Simulation summary

Ge1 N2 O1 Si1 (space group Cc), biaxial ε∥ = +1.5%, (100) plane by PET-OMAD-S (machine-learned potential) -> strain energy 4.723 meV/atom, average in-plane stress (σxx + σyy)/2 (tensile > 0) 3.734 GPa
L12 NbRu₃ (space group Pm-3m) by optB88-vdW -> N(E) within ~0.2 eV of EF 1.151 states/eV per atom, average Fermi velocity 4.828 10⁵ m/s
Zr3GeO8 (space group I-42m), +1% uniaxial strain along [110] by PET-MAD-S 1.6 (machine-learned potential) -> volume 11.0 Å^3/atom [observed: unstrained Zr3GeO8 (I-42m): volume = 10.91 Å³/atom (diffraction)]
PbMnPtO4 (space group Pbam) by PBE+U -> volume 14.4 Å^3/atom
cubic perovskite lead metastannate (space group Pm-3m) by PBEsol -> volume 13.5 Å^3/atom [observed: PbSnO3 (Fd-3m): volume = 15.39 Å³/atom (diffraction)]
Br1 Cl1 F2 Pb2 (space group P4mm), +1.5% uniaxial strain parallel to [100] by PBE -> c 7.701 Å, D_calc 6.995 g/cm³, mean nearest-neighbour distance 2.764 Å, shortest bond length from Pb to its first coordination sphere 2.532 Å, distance from lead to the furthest atom in its first coordination sphere 2.618 Å, average Poisson strain -0.697 %
InTe3 (space group R3m) by MS2 -> N(E) within ~0.2 eV of EF 0.610 states/eV per atom, average Fermi velocity 5.670 10⁵ m/s
Ba2SbI (space group P4/mmm) by PET-MAD-S 1.6 (machine-learned potential) -> E_form -1.68 eV/atom
HfTiTaN3 (space group P3m1) by PBE -> volume 10.7 Å^3/atom
C2 Pb1 Si2 Sn1 (space group P3m1) by PBEsol -> D_calc 6.505 g/cm³, mean nearest-neighbour distance 2.100 Å, a-axis length 3.245 Å, c 11.37 Å, mean distance between the lead site and the 3 closest atoms 3.174 Å
dipotassium sodium hexafluoroaluminate (K₂NaAlF₆) (space group Fm-3m), biaxial ε∥ = -1%, (111) plane by PBEsol -> volume 13.2 Å^3/atom [observed: unstrained K2NaAlF6 (Fm-3m): volume = 13.36 Å³/atom (diffraction)]
phi-AgIn₂ (space group I4/mcm) by PBEsol (remark: doubtful: the k-mesh, or the interpolation on it, may be too coarse) -> N(E) within ~0.2 eV of EF 0.400 states/eV per atom
SnHfO4 (space group P-421m) by PBEsol -> hole effective mass (harmonic mean over directions) 1.694 m_0
YGa5N6 (space group Cm) by PBEsol -> volume 12.3 Å^3/atom
A15 Nb₃Ga, +1.5% uniaxial strain parallel to [001] by PBE -> D_calc 8.305 g/cm³, mean nearest-neighbour distance 2.647 Å, shortest bond length from Ga to its first coordination sphere 2.888 Å, distance from gallium to the furthest atom in its first coordination sphere 2.917 Å, average Poisson strain -0.497 %
LiTiO₂ (lithium titanium oxide) (space group P4/mmm) by vdW-DF -> E_form -2.83 eV/atom
Ti₃W₂Al₁₁ intermetallic (space group P4mm) by PET-MAD-S 1.6 (machine-learned potential) -> lowest optical phonon frequency at Γ (imaginary shown as negative) 67.88 1/cm
LaCuTi2O6 (space group P4/mmm) by HSE03 -> computed electronic band gap 2.71 eV
ZrPtSn (space group F-43m) by LDA -> effective mass of electrons 0.85 m_0
Mg₂BiVN₄ (magnesium bismuth vanadium nitride) (space group I-4m2) by PBEsol -> electronic DOS g(EF) 0.455 states/eV per atom, spin polarization near the Fermi level 62.37 %, largest local spin magnetic moment μ_spin 1.002 Bohr magnetons
Ge3 N8 Zr3 (space group R3) by PBE0@PBE -> computed electronic band gap 4.11 eV
Ti₂ZrS₆ (titanium zirconium sulfide) (space group P-3m1) by r2SCAN -> effective mass of electrons 0.71 m_0
ScCu₂AlO₄ (scandium copper aluminum oxide) (space group P-3m1) by PBE -> D_calc 4.669 g/cm³, mean nearest-neighbour distance 1.905 Å, a-axis length 3.065 Å, c 11.50 Å, mean distance between the aluminum site and the 6 closest atoms 1.995 Å
ordered Si₀.₅Ge₀.₁₂₅Sn₀.₃₇₅ (space group Cmm2), biaxial ε∥ = +1.6%, (001) plane by revTPSS -> N(E) within ~0.2 eV of EF 0.031 states/eV per atom, strain energy 4.226 meV/atom, average in-plane stress (σxx + σyy)/2 (tensile > 0) 1.618 GPa
orthorhombic tridymite (silicon dioxide) (space group C222₁), biaxial ε∥ = +2.4%, (001) plane by PBEsol -> computed electronic band gap 5.49 eV [observed: unstrained SiO2 (amorphous): band gap = 8.9 eV (approximate)]
TiNb₂MoCo₈ intermetallic (space group P-4m2), (100) plane strained biaxially by +2%, remaining dimensions unchanged by PBE (remark: doubtful) -> strain energy 13.30 meV/atom
TiNi2AuZn2 (space group P4mm), -0.8% biaxial strain in the (100) plane by PET-OMAD-S (machine-learned potential) -> strain energy -0.030 meV/atom, average in-plane stress (σxx + σyy)/2 (tensile > 0) 0.124 GPa
BC2N (space group P2221), at 4 GPa by HSE06@PBE -> computed Eg^dir 3.374 eV
PZO (PbZrO₃) (space group Amm2), ε = +1.5% along [010], all other strain components zero by PBEsol -> strain energy 2.147 meV/atom, uniaxial tensile stress (negative in compression) 3.543 GPa
lutetium tantalate (LuTaO₄) (space group P2₁/c) by r2SCAN+rVV10 (remark: doubtful: it includes the strain energy of another functional's geometry) -> E_form -3.58 eV/atom
SnGe3Si2N8 (space group Pm), -0.8% biaxial strain in the (001) plane by PBEsol -> distance from silicon to the furthest atom in its first coordination sphere 1.804 Å, out-of-plane strain normal to (001) 0.511 %
ordered Sc₀.₂₅Ga₀.₂₅Al₀.₅N (space group P4mm), -3% uniaxial strain parallel to [100] by PBE (remark: doubtful) -> ⟨ε∞⟩ 9.795, n_avg (long-wavelength limit, mean over directions) 3.130